r²SCAN gives the (0001) facet of Dy4P3 [#166] an electron work function of 3.99 eV.
anisotropic Eliashberg theory in r2SCAN gives Ca3Ga3Rh [#44] (spin-orbit: if heavy) a superconducting transition temperature from anisotropic Eliashberg theory in r2SCAN, including any correction for spin-orbit coupling of 0.6 K.
r2SCAN+rVV10 gives yavapaiite-type BaO8P2Sn a bulk modulus of 70 GPa.
r²SCAN predicts that WC-type vanadium(III) nitride [#187] has a cell volume per atom of 8.5 Å3/atom. In the lab, VN (Fm-3m) shows a volume of 8.77 Å³/atom (diffraction).
r2SCAN, intrinsic part, bands filled at 300 K gives C2Hf3Si [#194] an unconventional spin Hall conductivity (r²SCAN, spin polarisation along the spin flow) of 85 ħ/e S/cm and a σ_SH (r2SCAN) of -338 ħ/e S/cm.
r2SCAN+U gives FeMnO6Y2 [#14] a Λ_50 (r2SCAN+U phonon BTE, 300 K) of 28.6 nm, a 4-phonon to total scattering rate ratio τ_4ph⁻¹/τ_tot⁻¹ for heat-carrying modes (phonon BTE, r2SCAN+U, 300 K) of 6.2 % and a r2SCAN+U lattice thermal conductivity at 300 K for a grain size of 50 nm, normalized to the bulk value of 66.8 %.
r2SCAN+rVV10 predicts that BeCdTe2 [#122] has a cell volume per atom of 27.8 Å3/atom.
HSE06 gives Ba3GeO4 [#31] a calculated electronic band gap of 3.50 eV.
HSE06 gives BeO2Zn [#122] a formation energy of -2.15 eV atom⁻¹.
Boltzmann equation in r2SCAN+U predicts that O6ScV2 [#4] (temperature: 300, grain: 20) has a mean relative phonon linewidth at 300 K (BTE, r2SCAN+U) of 3.09 % and a κ_C/(κ_P + κ_C) at T = 300 K (r2SCAN+U phonon BTE) of 20.45 %.
r2SCAN, from the Fermi surface predicts that MgNSc3 [#221] has a mean free-carrier plasma frequency ω_pl of 1.24 eV.
HSE06, with r2SCAN's spin-orbit correction predicts that Hg2O5Te [#33] has a calculated bandgap of the photodiode absorber of 1.85 eV.
the bands' velocities (r2SCAN, with PBEsol's spin-orbit correction) predicts that La2Pd6Sb [#12] has a plasma energy ħω_p calculated with r2SCAN, including any SOC shift of 2.93 eV.
r²SCAN predicts that Co7Ir [Fm-3m] has a cell volume per atom of 11.5 Å3/atom.
r2SCAN+rVV10 predicts that InSbSe [#11] has a crystal density of 5.97 g/cm3, a decomposition energy (negative if stable) of -9 meV/atom and a cohesive energy of 3.16 eV atom⁻¹.
r²SCAN gives the (01-12) facet of calcite-type scandium orthoborate [#167] a surface energy per unit area of 1.13 J m-2.
r²SCAN predicts that BiMoO4 [#63] has a MFP below which phonons contribute 50% of κ_lat at 300 K (r²SCAN, BTE) of 7.1 nm and a τ_4ph⁻¹/τ_tot⁻¹ for heat-carrying modes (r2SCAN-BTE, T = 300 K) of 14.6 %.
r²SCAN gives AgNb3O8 [#72] a cell volume per atom of 11.2 Å3/atom. Experiment gives it a volume of 11.16 Å³/atom (diffraction).
r2SCAN+rVV10 predicts that HgZn2Te3 [Imm2] has a crystal density of 6.57 g/cm3, a decomposition energy (negative if stable) of 5 meV/atom and a cohesive energy of 2.34 eV atom⁻¹.
r2SCAN+rVV10 predicts that the (20-1) facet of Cu2Te4Tl2Zr [#12] has a surface energy per unit area of 0.32 J m-2.
r²SCAN gives the (121) facet of MgO4SnZn [#74] a surface energy per unit area of 1.58 J m-2.
DD-r2SCANH with spin-orbit coupling gives MgO2Zn [#122] a calculated electronic band gap of 5.20 eV. When MgO2Zn (alloy, P63mc) is measured, the band gap is 4.5 eV (film).
r²SCAN gives SrNb7O9 [P4/mmm] a crystal density of 6.77 g/cm3, a decomposition energy (negative if stable) of -2 meV/atom, a cohesive energy of 6.76 eV atom⁻¹ and a Fermi-level density of states of 0.23 per eV per atom.
r²SCAN gives Ni3SiTi2 [#194] an RMS Fermi velocity v_F,rms of 2.38 10⁵ m/s, a ħω_p,a of 2.73 eV, a plasma energy along the b direction of 2.73 eV and a plasma frequency ω_p along c of 4.11 eV.